[r2SCAN+D3(BJ)] K3NaS4O10 (Pm): formation enthalpy = -1.73 eV atom⁻¹
[DFT-PBEsol] Pt2Zn2Si (P-3m1): elastic stiffness constant C33 = 204.2 GPa, elastic stiffness constant C44 = 64.52 GPa, Drude plasma energy ħω_p averaged over directions = 6.324 eV, ħω_p,ab = 6.816 eV, Drude plasma frequency for light polarized along c = 5.202 eV, product of resistivity and electron mean free path, averaged over directions = 11.17 10⁻¹⁶ Ω m²
[DFT-r2SCAN] tetragonal intermetallic AgLa2Y (P4/mmm): bulk elastic modulus = 36 GPa
[DFT-r2SCAN] ThSi2-type yttrium disilicide (I41/amd): cell volume per atom = 19.2 A^3/atom [observed: YSi2 (P6/mmm): volume 17.71 Å³/atom (diffraction)]
[DFT-PBEsol] tetragonal intermetallic Sr2AgMg (P4/mmm): bulk resistivity × MFP, c direction = 16.14 10⁻¹⁶ Ω m², ν_VRH = 0.270, aggregate compressional wave velocity VP = 3.311 km s⁻¹, transverse elastic wave velocity in the polycrystal = 1.860 km s⁻¹, θD^el = 194.8 K
[DFT (LDA)] triclinic CuAgCdGeS2Te2 (P1) (remark: doubtful: it includes the strain energy of another functional's geometry): energy relative to the composition-weighted average of Cu2CdGeS2Te2 and Ag2CdGeS2Te2 in their C2 forms = -1.700 meV per atom
[DFT-PBEsol] trigonal ordered Ga0.5Al0.5P (P3m1): wavenumber of the lowest-lying optical phonon at the Brillouin zone centre (negative if imaginary) = 86.48 cm-1, average lattice thermal conductivity at 300 K = 49.28 W/mK, κL (⊥ c, 300 K) = 52.56 W/mK, lattice contribution to the c-axis thermal conductivity at 300 K = 42.71 W/mK, lattice thermal conductivity (κxx + κyy + κzz)/3 at 300 K with one isotope per element = 50.37 W/mK
[r2SCAN+D3(BJ)] monoclinic ordered MoS0.5SeTe0.5 (Pm), ε_biax = -1% in the (001) plane: strain energy Es = 2.851 meV per atom, mean in-plane stress (negative in compression) = -2.196 GPa
[r2SCAN+D4] Cs2Rb2BeP2 (R-3m): theoretical bandgap = 1.28 eV
[evGW0@PBEsol] tetragonal Sr4SnTe5 (strontium tin telluride) (I4/mmm), [001] axis strained uniaxially by +0.75%: theoretical lowest direct bandgap = 1.274 eV
[PET-MAD-S 1.6 (machine-learned potential)] hexagonal RbCaAt3 (P63/mmc): cell volume per atom = 48.8 A^3/atom
[DFT-PBEsol] Zr2Pt2GePb (R3m) (remark: doubtful): static dielectric constant = 22.6
[DFT-PBEsol] rhombohedral ordered Ga1.5In0.5S3 (R3): reciprocal of the direction-averaged inverse hole effective mass = 0.583 m_0, Voigt–Reuss–Hill shear modulus = 28.69 GPa, aggregate Young's modulus Y (VRH) = 77.75 GPa, elastic stiffness constant C11 = 145.1 GPa, elastic stiffness constant C12 = 81.98 GPa
[vdW-DF-C09] MgZn4S3Te2 (Imm2): cell volume per atom = 23.9 A^3/atom
[DFT-r2SCAN] orthorhombic ScWO4 (scandium tungsten oxide) (Cmmm): cell volume per atom = 11.7 A^3/atom
[DFT-PBEsol] HfNiTi2Si4 (Pm): θD^el = 412.3 K
[evGW0@r2SCAN] tetragonal Ag2Cu2TiS4 (silver copper titanium sulfide) (I-42m): theoretical bandgap = 2.19 eV
[DFT-PBEsol] half-Heusler ScPtSb (F-43m): theoretical bandgap = 0.67 eV
[MACE-MPA-0 (machine-learned potential)] cubic intermetallic Sc2IrCu (Fm-3m), ε_biax = +0.8% in the (110) plane (remark: without LO-TO splitting): highest-frequency Γ mode without LO–TO splitting = 209 cm-1
[DFT-HSE06] monoclinic Cs2Al2As2S (C2/m), P = 6 GPa: first-shell As bond distance (max.) = 2.466 Å, ΔV/V = -14.18 %
[r2SCAN0] monoclinic AgZnAlTe3 (silver zinc aluminum telluride) (Cm): theoretical bandgap = 2.43 eV
[DFT-r2SCAN] orthorhombic ZrTaW2Si2 (zirconium tantalum tungsten silicide) (Fmm2): DOS within ~0.2 eV of EF = 0.709 states/eV per atom, Drude plasma energy ħω_p averaged over directions = 4.178 eV, product of resistivity and electron mean free path, averaged over directions = 11.69 10⁻¹⁶ Ω m²
[SCAN] tetragonal intermetallic Ta2NbRu (P4/mmm), ε_biax = -2.25% in the (100) plane: cell volume per atom = 16.1 A^3/atom
[SevenNet-l3i5 (machine-learned potential)] monoclinic intermetallic CoPt2Ni (P2/m), ε_biax = -1.2% in the (001) plane (remark: without LO-TO splitting): highest-frequency Γ mode without LO–TO splitting = 284 cm-1
[Stillinger-Weber (force field)] Hg2Zn4S5Se (R3m), +1% biaxial strain in the (0001) plane: cell volume per atom = 22.2 A^3/atom
[DFT-r2SCAN] hexagonal intermetallic Mg7In (P-6m2): ρ(300 K) = 8.5 μΩ-cm
[MACE-MPA-0 (machine-learned potential)] MgAgSn (P63/mmc) (remark: without LO-TO splitting): highest-frequency Γ mode without LO–TO splitting = 221 cm-1
[PET-OMAD-S (machine-learned potential)] trigonal intermetallic Y2Pt3PdAl2 (P3m1): elastic stiffness constant C44 = 47.87 GPa, ν_VRH = 0.337, aggregate compressional wave velocity VP = 4.222 km s⁻¹, transverse elastic wave velocity in the polycrystal = 2.095 km s⁻¹, θD^el = 265.8 K
[MACE-MPA-0 (machine-learned potential)] tetragonal AlRu2B2 (aluminum ruthenium boride) (P4/mbm) (remark: doubtful: it relaxed to a cell whose proportions differ from the given one's by over 8%): elastic stiffness constant C44 = 115.2 GPa, ν_VRH = 0.353
[DFT-HSE06] ZnIn4Sb4S (R3m): cell volume per atom = 32.4 A^3/atom
[DFT-r2SCAN] cubic intermetallic Nb2CrMn (Fm-3m), [001] axis strained uniaxially by -1%: wavenumber of the lowest-lying optical phonon at the Brillouin zone centre (negative if imaginary) = 234.9 cm-1
[LDA (VWN)] tetragonal intermetallic Ni2CuIn (P4/mmm): DOS within ~0.2 eV of EF = 0.345 states/eV per atom, Fermi velocity averaged over the Fermi surface = 4.370 10⁵ m/s